DFT results

Compound & Symmetry & experiment & Theory & Volume per atom [Å^3/atom] \\
\hline
Ba3 O9 Sr1 Ta2 & P-3m1, no. 164 & Ba3 O9 Sr1 Ta2 (P63/mmc): volume 16.34 Å³/atom (diffraction) & PBEsol & 15.4 \\
hafnium nitride & P63/mmc, no. 194 & HfN (Fm-3m): volume 11.53 Å³/atom (diffraction) & PBE & 11.7 \\